Calculated properties

- monoclinic GaAl₂N₂P in P2₁, +3% uniaxial deformation along [100]: HSE06@PBE calculated band gap 3.46 eV
- trigonal In₃NAsSb in P3m1, (0001) biaxial strain, ε = +0.8%: PET-MAD-S 1.6 (machine-learned potential) volume 25.8 Å³ per atom
- AlB2-type YB₂: DFT-PBE elastic constant C13 80.09 GPa, elastic constant C33 337.7 GPa, elastic constant C44 161.6 GPa, Poisson's ratio (Hill average) 0.147, longitudinal speed of sound in a polycrystal 8.545 km/s, transverse speed of sound in a polycrystal 5.495 km/s
- trigonal CdZn₅S₅Se in P3m1: revPBE+D3(BJ) formation energy -0.83 eV per atom
- monoclinic AuCu₃Sn₄ in C2/m, under +4.5% shear between [010] and [100]: DFT-PBEsol (remark: doubtful) shear stress 1.948 GPa
- rhombohedral Ti₃NbC₄ in R-3m: DFT-PBE density 5.643 g/cm³, mean distance to the nearest neighbour 2.181 Å, lattice constant a 3.097 Å, lattice constant c 30.25 Å, mean distance from the Ti site to its 6 nearest neighbours 2.180 Å
- cassiterite (SnO₂), (001) biaxial strain, ε = +1.5%: LAK hole mass (harmonic mean over directions) 1.518 m_e
- Pb2HfTiO6 in Pmm2, -1% biaxial strain in the (001) plane: DFT-PBE energy relative to the unstrained cell 1.341 meV/atom, mean in-plane stress, positive in tension -1.413 GPa
- trigonal VSnSe₄ in P-3m1, under +3.6% shear between [1-100] and [0001]: LDA (VWN) magnetic moment 0.18 μB per atom
- trigonal MoIr in P-3m1: RPBE volume 15.4 Å³ per atom; vs experiment: MoIr (Pmma): volume = 14.64 Å³/atom (diffraction)
- orthorhombic ordered CoGe₀.₅Si₀.₅ in Pmn2₁: DFT-PBEsol formation energy -0.44 eV per atom
- cubic CuAl in Pm-3m, in the unit cell of NiAl: PET-MAD-S 1.6 (machine-learned potential) (remark: without LO-TO splitting) highest zone-center phonon 316 cm⁻¹